| Compound | Space group | System | Theory | Remark | Top optical phonon [cm⁻¹] | observed |
|---|---|---|---|---|---|---|
| Sr2TiPbO6 | Amm2 | - | SevenNet-l3i5 (machine-learned potential) | without LO-TO splitting | 701 | - |
| MoTe6W2 | - | atomically thin sheet | DFT (PBEsol) | without LO-TO splitting | 284 | - |
| AlB3N3P | Pmm2 | - | GFN1-xTB (tight binding) | without LO-TO splitting | 1195 | - |
| MgPtSe2 | C2/m | - | PET-MAD-S 1.6 (machine-learned potential) | without LO-TO splitting | 256 | - |
| AsBaLi | P-6m2 | (0001)-plane biaxial strain: -2.4% | DFT (PBEsol) | without LO-TO splitting | 397 | - |
| Al6As5P | P3m1 | - | GFN1-xTB (tight binding) | without LO-TO splitting | 420 | - |
| ZrTa2Nb2N5 | R3m | - | PET-OMat-S (machine-learned potential) | without LO-TO splitting | 525 | - |
| AsF5 | I4/m | at p = 1.5 GPa | PBE+D3(BJ) | without LO-TO splitting | 738 | - |
| rock-salt InN | Fm-3m | - | PBE+D3 | without LO-TO splitting | 267 | InN (F-43m): highest zone-centre phonon 457 cm⁻¹ (film, Raman scattering) |
| MoS4Sn | P-6m2 | ε = +4.5% along [0001], all other strain components zero | DFT-LDA | without LO-TO splitting | 431 | - |
| AlAs3Ga2 | P3m1 | - | DFT-LDA | without LO-TO splitting | 370 | - |
| BaSr2O3 | P-3m1 | -2% uniaxial strain along [0001] | RPBE | without LO-TO splitting | 411 | - |
| θ-CuGa2 | P4/mmm | - | MACE-MPA-0 (machine-learned potential) | without LO-TO splitting | 198 | - |
| BaFeH6Mg | F-43m | - | SevenNet-0 (machine-learned potential) | without LO-TO splitting | 1719 | - |
| Cs3Bi2Br9 | P-3m1 | +4.5% uniaxial strain along [1-100] | r2SCAN meta-GGA | without LO-TO splitting | 188 | unstrained Cs3Bi2Br9 (trigonal (I), P-3m1): highest zone-centre phonon 192 cm⁻¹ (powder, 300 K, Raman) |
| Sc2NbO5 | Cmc21 | - | MACE-MPA-0 (machine-learned potential) | without LO-TO splitting | 610 | - |
| GaN4Y3 | P3m1 | - | DFT (PBE) | without LO-TO splitting | 592 | - |
| AsB | - | atomically thin sheet | DFT (PBE) | without LO-TO splitting | 818 | - |
| ST12 Ge | - | ε = +2.4% along [110], all other strain components zero | GFN1-xTB (tight binding) | without LO-TO splitting | 204 | Ge (Fd-3m): highest zone-centre phonon 300 cm⁻¹ (at room temperature, by Raman spectroscopy, on intrinsic Ge) |
| zinc-blende TeZn | - | (001)-plane biaxial strain: +0.8% | bond-order (force field) | without LO-TO splitting | 240 | unstrained TeZn (zinc blende, F-43m): highest zone-centre phonon 177 cm⁻¹ (single crystal, 300 K, off-resonance Raman) |
| tetrataenite (FeNi) | - | (001)-plane biaxial strain: -0.5% | EAM (force field) | without LO-TO splitting | 297 | - |
| CdHgSTe | Pmm2 | - | PET-OMAD-S (machine-learned potential) | without LO-TO splitting | 238 | - |
| Hg5S3Se2 | I-4m2 | - | Stillinger-Weber (force field) | without LO-TO splitting | 344 | - |
| cubic HfO2 | - | at p = 6 GPa | DFT (PBE) | without LO-TO splitting | 583 | HfO2 (P21/c) at ambient pressure: highest zone-centre phonon 773 cm⁻¹ (Raman scattering) |